Calculated properties

Q: What does r2SCAN give for Zr₅Ag (space group P4/mmm)?
A: The lattice constant a is 3.208 Å, the lattice constant c is 12.96 Å, the density is 7.019 g/cm³ and the mean distance to the nearest neighbour is 3.103 Å.

Q: What does r2SCAN give for Ta₄Nb₃ (space group P6/mmm) (-3.6% biaxial strain in the (0001) plane)?
A: The lattice constant a is 5.024 Å, the lattice constant c is 5.639 Å, the density is 13.51 g/cm³, the mean distance to the nearest neighbour is 2.647 Å, the shortest distance from Nb to its first shell of neighbours is 2.512 Å and the longest distance from Nb to its first shell of neighbours is 2.512 Å.

Q: What does r2SCAN give for ScAl2N3 (space group I-4m2) (at 5 GPa)?
A: The lattice constant a is 3.174 Å, the lattice constant c is 13.59 Å, the density is 3.420 g/cm³, the mean distance to the nearest neighbour is 1.925 Å, the shortest distance from Sc to its first shell of neighbours is 2.059 Å and the longest distance from Sc to its first shell of neighbours is 2.059 Å.

Q: What does r2SCAN give for W2TiSiC4 (space group P3m1)?
A: The lattice constant a is 3.203 Å, the lattice constant c is 11.01 Å, the density is 8.346 g/cm³, the mean distance to the nearest neighbour is 1.957 Å, the shortest distance from W to its first shell of neighbours is 1.971 Å and the longest distance from W to its first shell of neighbours is 2.058 Å.

Task: estimate the r2SCAN result for CaMnRhP₂ (space group I4̄m2).
Answer: lattice constant a 3.954 Å, lattice constant c 9.866 Å, density 5.596 g/cm³, mean distance to the nearest neighbour 2.445 Å, shortest distance from Mn to its first shell of neighbours 2.282 Å and longest distance from Mn to its first shell of neighbours 2.282 Å

Task: estimate the r2SCAN result for RbSiH₂ (space group C2) (+1% biaxial strain in the (100) plane).
Answer: lattice constant a 11.71 Å, lattice constant b 5.530 Å, lattice constant c 8.067 Å, density 1.959 g/cm³, mean distance to the nearest neighbour 1.879 Å and shortest distance from Si to its first shell of neighbours 1.537 Å

Q: What does r2SCAN give for LaAg₂Al₂ (space group I4/mmm)?
A: The lattice constant a is 4.534 Å, the lattice constant c is 10.46 Å, the density is 6.308 g/cm³, the mean distance to the nearest neighbour is 2.769 Å, the shortest distance from Ag to its first shell of neighbours is 2.630 Å and the longest distance from Ag to its first shell of neighbours is 2.630 Å.

Task: estimate the HSE06 result for Ba₂TlSbO₆ (space group I4/m).
Answer: lattice constant a 5.901 Å, lattice constant c 8.486 Å, density 7.831 g/cm³, mean distance to the nearest neighbour 2.170 Å, shortest distance from O to its first shell of neighbours 1.986 Å and longest distance from O to its first shell of neighbours 2.224 Å

Q: What does HSE06 give for Cs₂TlInBr₄ (space group P2/m)?
A: The lattice constant a is 8.609 Å, the lattice constant b is 4.981 Å, the lattice constant c is 8.626 Å, the density is 4.309 g/cm³, the mean distance to the nearest neighbour is 3.468 Å and the β of the conventional cell is 109.5 °.

Q: What does r2SCAN+D3(BJ) give for BSe (space group R3̄m) (+2% biaxial strain in the (0001) plane)?
A: The lattice constant a is 3.316 Å, the density is 4.460 g/cm³, the mean distance to the nearest neighbour is 1.898 Å, the shortest distance from Se to its first shell of neighbours is 2.118 Å and the longest distance from Se to its first shell of neighbours is 2.118 Å.

Task: estimate the r2SCAN result for Sr₂YAgSe₄ (space group P2/m) (at 4 GPa).
Answer: lattice constant a 7.183 Å, lattice constant b 4.190 Å, lattice constant c 7.240 Å, density 5.574 g/cm³, mean distance to the nearest neighbour 2.892 Å and shortest distance from Y to its first shell of neighbours 2.839 Å

Task: estimate the PBEsol result for Ag₄TiSe₄ (space group I4̄2m).
Answer: lattice constant a 6.079 Å, lattice constant c 11.61 Å, density 6.156 g/cm³ and mean distance to the nearest neighbour 2.516 Å

Task: estimate the HSE06 result for TlSbF₄ (space group C2) (+1% biaxial strain in the (001) plane).
Answer: lattice constant a 7.946 Å, lattice constant b 5.299 Å, lattice constant c 6.573 Å, density 5.026 g/cm³, mean distance to the nearest neighbour 2.111 Å and shortest distance from F to its first shell of neighbours 1.942 Å

Q: What does r2SCAN give for Ag2O3 (space group Fdd2)?
A: The lattice constant a is 10.49 Å, the lattice constant b is 12.90 Å, the lattice constant c is 3.696 Å, the density is 7.002 g/cm³, the mean distance to the nearest neighbour is 1.982 Å and the mean distance from O to its 2 nearest neighbours is 2.003 Å.
In experiments on it, a = 10.49, b = 12.869, c = 3.664 Å (diffraction, on the paper's own axes) and the density is 7.084 g/cm³.

Q: What does PBEsol give for Bi₂O₃ (space group R3̄c)?
A: The lattice constant a is 6.313 Å, the lattice constant c is 13.82 Å, the density is 9.732 g/cm³ and the mean distance to the nearest neighbour is 2.263 Å.
In the lab, Bi2O3 (α (bismite), P21/c) shows a density of 9.371 g/cm³ (298 K, X-ray density).

Q: What does r2SCAN give for α-Ge₃N₄ (+2.4% biaxial strain in the (11-20) plane)?
A: The lattice constant a is 8.329 Å, the lattice constant c is 6.082 Å, the density is 5.084 g/cm³, the mean distance to the nearest neighbour is 1.846 Å, the shortest distance from N to its first shell of neighbours is 1.837 Å and the longest distance from N to its first shell of neighbours is 1.874 Å.
As measured, unstrained Ge3N4 (P31c) has a = 8.202, c = 5.941 Å (powder). As measured, unstrained Ge3N4 (α, P31c) has a density of 5.25 g/cm³.

Task: estimate the HSE06 result for ScBiO₄ (space group C2/c).
Answer: lattice constant a 7.058 Å, lattice constant b 10.91 Å, lattice constant c 5.060 Å, density 7.364 g/cm³, mean distance to the nearest neighbour 2.057 Å and β of the conventional cell 132.6 °

Task: estimate the r2SCAN result for TiIrCuAl₆ (space group P4mm).
Answer: lattice constant a 4.228 Å, lattice constant c 8.763 Å, density 4.934 g/cm³ and mean distance to the nearest neighbour 2.527 Å

Q: What does r2SCAN give for MgZn₅O₆ (space group P3̄m1) (at 6 GPa)?
A: The lattice constant a is 2.982 Å, the lattice constant c is 14.59 Å, the density is 6.610 g/cm³, the mean distance to the nearest neighbour is 2.104 Å, the shortest distance from Zn to its first shell of neighbours is 2.111 Å and the longest distance from Zn to its first shell of neighbours is 2.120 Å.

Q: What does r2SCAN give for CaIn2SnO6 (space group R3)?
A: The lattice constant a is 5.531 Å, the lattice constant c is 14.74 Å, the density is 6.180 g/cm³, the mean distance to the nearest neighbour is 2.111 Å, the shortest distance from In to its first shell of neighbours is 2.110 Å and the longest distance from In to its first shell of neighbours is 2.280 Å.

Task: estimate the r2SCAN result for ZnCdSn₂P₂As₂ (space group C2) (+2% uniaxial strain along [001]).
Answer: lattice constant a 8.352 Å, lattice constant b 11.65 Å, lattice constant c 5.978 Å, density 5.100 g/cm³, mean distance to the nearest neighbour 2.482 Å and shortest distance from Sn to its first shell of neighbours 2.540 Å

Task: estimate the r2SCAN result for Ga₂NP (space group R3m).
Answer: lattice constant a 3.524 Å, lattice constant c 34.77 Å, density 4.914 g/cm³, mean distance to the nearest neighbour 2.081 Å, shortest distance from P to its first shell of neighbours 2.247 Å and longest distance from P to its first shell of neighbours 2.343 Å

Task: estimate the r2SCAN result for zinc-blende MgSe (space group F-43m) (+1.5% biaxial strain in the (111) plane).
Answer: lattice constant a 5.976 Å, density 3.216 g/cm³, mean distance to the nearest neighbour 2.575 Å, shortest distance from Mg to its first shell of neighbours 2.575 Å, longest distance from Mg to its first shell of neighbours 2.592 Å and strain normal to the (111) plane -1.135 %
In the lab, unstrained MgSe (phase not stated) shows a density of 4.21 g/cm³.

Q: What does r2SCAN give for alpha-LiIO₃ (-0.8% biaxial strain in the (0001) plane)?
A: The lattice constant a is 5.433 Å, the lattice constant c is 5.158 Å, the density is 4.581 g/cm³, the mean distance to the nearest neighbour is 1.863 Å, the shortest distance from I to its first shell of neighbours is 1.814 Å and the longest distance from I to its first shell of neighbours is 1.814 Å.
In the lab, unstrained LiIO3 (P63) shows a = 5.481 Å. In the lab, unstrained LiIO3 (hexagonal, P63) shows a density of 4.49 g/cm³ (298 K, X-ray density).